Computed values

Formula  Symmetry  Case  measured  Theory  Result
CdGeN2  Pca21, orthorhombic  -  -  r2SCAN  ρ 6.76 g/cc; energy relative to the most stable decomposition products 6 meV/atom; crystal binding energy relative to isolated atoms 3.73 eV/atom
tungstenite (WS2)  P63/mmc, hexagonal  gap: HSE06, wavelength: 589, thickness: 500  refractive index 2.44 (layered, uniaxial, at 1550 nm, along c, spectroscopic ellipsometry), size of the birefringence 1.31 (roughly, optically negative, for light of 1,550 nm, by spectroscopic ellipsometry, on exfoliated multilayer flakes)  r2SCAN+D4 with independent particles and HSE06's gap, at long wavelengths  zero-frequency IPA refractive index n(0) 3.28; zero-frequency birefringence at the independent-particle level 0.719
Y2LiAsSe2  P-3m1, trigonal  -  -  HSE06  calculated min. direct gap 2.22 eV; ρ 4.90 g/cc; energy relative to the most stable decomposition products 5 meV/atom
Cr2LaB6  Immm, orthorhombic  -  -  PBE  G-modulus 184 GPa; Young's modulus 435 GPa
Si2N3H  Cmc21, orthorhombic  -  -  an optimally tuned hybrid  calculated VBM–CBM gap 7.78 eV
La2NiPtO6  R-3  -  -  r2SCAN+U  mean atomic volume 12.4 Å3/atom
RbAsF6  R-3, rhombohedral  -  -  diffusion Monte Carlo on cohesion (with LDA's fixed nodes, against r2SCAN)  change in cohesive energy on going from DFT to diffusion QMC 0.05 eV/atom
Si3As4S12  P23  -  -  HSE06  calculated min. direct gap 1.57 eV
MgPo  P63mc, hexagonal  -  -  r2SCAN  enthalpy of formation -0.78 eV/atom
MnF3  C2221, orthorhombic  -  -  PBE+U  frequency of the most intense infrared-active mode 506 cm⁻¹; maximum IR mode intensity 420 km/mol per formula unit; total integrated infrared absorption intensity per unit volume 30.16 km/mol per Å³; fraction of the total IR intensity in the strongest line 28 %; highest zone-centre vibrational wavenumber excluding the longitudinal-optical (LO) shift 526 cm⁻¹
Rh2LaB3  P6/mmm, hexagonal  -  -  r2SCAN  ρ 7.99 g/cc; energy relative to the most stable decomposition products 705 meV/atom; crystal binding energy relative to isolated atoms 5.58 eV/atom; D(EF) 0.65 per eV per atom
SnFeCsS3  Fmm2, orthorhombic  -  -  r2SCAN+rVV10  mean atomic volume 27.4 Å3/atom